Computed values

Zn3PI3 [Pm]
functional: DFT-HSE06
calculated least direct gap: 3.07 eV

Sr2CdCl4F2 [#115]
functional: rev-vdW-DF2
formation energy: -2.67 eV/atom

Ba2ZnGe2Si [#44], element: Si
functional: PET-OMAD, harmonic (on a structure that the potential relaxed and DFT didn't)
lowest optical phonon at Γ (negative if imaginary) by a learned potential: -33 cm⁻¹
highest phonon at Γ without the LO shift by a learned potential: 332 cm⁻¹
lowest phonon among the waves that double the cell (negative if imaginary) by a learned potential: -40 cm⁻¹
most imaginary phonon (negative, or 0 if there is none) by a learned potential: -40 cm⁻¹
top of the phonon spectrum by a learned potential: 332 cm⁻¹

WAl3B8 [#166]
functional: DFT-r2SCAN
density: 5.63 g/cm³
energy above competing phases: 39 meV/atom
states at Fermi level: 0.20 per eV per atom

SrSnP [#129]
functional: r2SCAN+rVV10
density: 4.65 g/cm³
energy above competing phases: -29 meV/atom
cohesive energy: 3.88 eV/atom
states at Fermi level: 0.27 per eV per atom

BaTeO3 [#160]
functional: DFT-HSE06
calculated band gap: 2.22 eV
experiment: BaTeO3 (P21/m): band gap = 3.7 eV (powder, diffuse reflectance)

RbMgF3 [#194]
functional: r2SCAN+rVV10
formation energy: -3.50 eV/atom

Na2PtH4 [#139]
functional: DFT-r2SCAN
density: 4.50 g/cm³
energy above competing phases: -31 meV/atom

ScTaC2 [#166]
functional: DFT-r2SCAN
phonon-limited resistivity at 300 K along the best direction in r2SCAN: 17.91 μΩ cm
ratio of the highest to the lowest resistivity by direction in r2SCAN: 1.03
phonon-limited resistivity at 77 K by Ziman's formula in r2SCAN: 1.74 μΩ cm
rise of the phonon-limited resistivity with temperature at 300 K in r2SCAN: 0.477 % per K
Drude lifetime of the electrons at 300 K in r2SCAN: 19.7 fs
plasma energy in r2SCAN: 3.71 eV

RbB2F7 [#1]
functional: r2SCAN+rVV10
density: 2.73 g/cm³
cohesive energy: 5.12 eV/atom

ZnSnS3 [#160]
functional: DFT-HSE06
calculated band gap: 0.59 eV

ZnO2 [#205]
functional: DFT-r2SCAN
volume: 9.6 Å³/atom